Compound & Space group & Case & Method & Remark & Result & experiment \\
\hline
HfZrZnIn & P4mm & with the lattice vectors of HfTiZnIn & SCAN & - & DOS within ~0.2 eV of E_F 0.745 states/eV per atom; average electron speed at the Fermi level 3.227 10⁵ m/s & - \\
Mg₃Ta₂NbPt₆ & Cmmm & - & GGA-PBEsol & - & polycrystalline P-wave velocity 4.580 km s⁻¹; polycrystalline shear wave velocity 2.605 km s⁻¹; Debye characteristic temperature from elastic data 344.6 K & - \\
PtCd₃ & Pmmm & with the lattice vectors of PtAu₃ & r2SCAN meta-GGA & - & mean nearest-neighbour distance 2.825 Å; mean distance between the cadmium site and the 12 closest atoms 2.890 Å & - \\
Be4Te3Se & Amm2 & +3% biaxial strain in the (010) plane, other dimensions held & GGA-PBEsol & - & strain-induced change in total energy 15.93 meV/atom; average in-plane normal stress (+ tensile, − compressive) 3.691 GPa & - \\
ScIrCu & Cmcm & - & HSE06 hybrid DFT & - & DOS within ~0.2 eV of E_F 0.377 states/eV per atom; arithmetic mean of the Voigt and Reuss shear moduli 50.91 GPa; VRH-averaged elastic modulus E 137.3 GPa; polycrystalline Poisson's ratio ν (Hill average) 0.349; polycrystalline P-wave velocity 4.597 km s⁻¹; polycrystalline shear wave velocity 2.216 km s⁻¹ & - \\
Ti₄Zn₃ & P6/mmm & - & SevenNet-0 (machine-learned potential) & - & arithmetic mean of the Voigt and Reuss shear moduli 23.14 GPa; VRH-averaged elastic modulus E 64.96 GPa; second-order elastic constant C11 126.7 GPa; second-order elastic constant C12 93.00 GPa; second-order elastic constant C13 99.58 GPa; second-order elastic constant C33 205.8 GPa & - \\
Nb2TiMo2 & I4/mmm & - & GGA-PBEsol & without LO-TO splitting & highest-frequency Γ mode without LO–TO splitting 237 1/cm & - \\
Sr₂AgAuO₄ & C2/m & - & GGA-PBEsol & - & m_e* 1.30 mₑ & - \\
ZnGeN2 & R3m & - & PET-MAD-S 1.6 (machine-learned potential) & - & enthalpy of formation -0.19 eV atom⁻¹ & - \\
zinc telluride & P6₃mc & under 4 GPa & GGA-PBEsol & - & cell volume per atom 26.1 Å³ per atom & ZnTe (F-43m) at ambient pressure: volume 28.08 Å³/atom (diffraction) \\
Ag2GeS3 & Cmc21 & - & GW (G₀W₀@r2SCAN) & - & calculated direct band gap 1.591 eV & smallest direct gap 2.13 eV (powder, UV-vis diffuse reflectance) \\
strontium orthostannate & Pbam & - & GW (G₀W₀@HSE06) & - & calculated energy gap 4.76 eV & Sr2SnO4 (Cmce): optical gap 4.6 eV (roughly, at an unstated temperature, by optical absorption) \\
Li₂MgSnSe₃S & P1 & - & GGA-PBEsol & - & calculated direct band gap 1.868 eV & - \\
ordered AlP₀.₄As₀.₄Sb₀.₂ & Imm2 & - & HSE06 hybrid DFT & - & calculated energy gap 1.57 eV & - \\
CuAl₅ & Pmmm & - & optPBE-vdW & - & DOS within ~0.2 eV of E_F 0.364 states/eV per atom & - \\
CsKSe & P4/nmm & - & sX-LDA & - & m_e* 0.27 mₑ & - \\
LiMgLaPd2 & F222 & - & HSE03 & - & cell volume per atom 20.6 Å³ per atom & - \\
Al5P2AsSb2 & R3m & - & HSE06 hybrid DFT & - & calculated energy gap 0.97 eV & - \\
lanthanum scandate & R3c & - & evGW0@PBEsol & - & calculated direct band gap 6.866 eV & LaScO3 (Pnma): band gap 6.0 eV (onset of optical conductivity) \\
ScTlGeF₆ & P312 & - & DFT-LDA & - & cell volume per atom 16.9 Å³ per atom & - \\
Cr7Ir & I4/mmm & - & PET-OMat-S (machine-learned potential) & - & enthalpy of formation 0.02 eV atom⁻¹ & - \\
ordered Mg₀.₂₅Hg₀.₂₅Zn₀.₂₅Cd₀.₂₅Te & Cm & -2% biaxial strain parallel to (010) & r2SCAN+D4+SOC & - & strain-induced change in total energy 5.383 meV/atom; average in-plane normal stress (+ tensile, − compressive) -1.285 GPa & - \\
CuSc₂O & R3m & (0001)-plane biaxial strain: +3%, cell clamped out of plane & SevenNet-0 (machine-learned potential) & - & strain-induced change in total energy 13.25 meV/atom; average in-plane normal stress (+ tensile, − compressive) 4.854 GPa & - \\
PbHg₂ZnTe₄ & P4̄m2 & - & GGA-PBEsol & without LO-TO splitting & highest-frequency Γ mode without LO–TO splitting 170 1/cm & - \\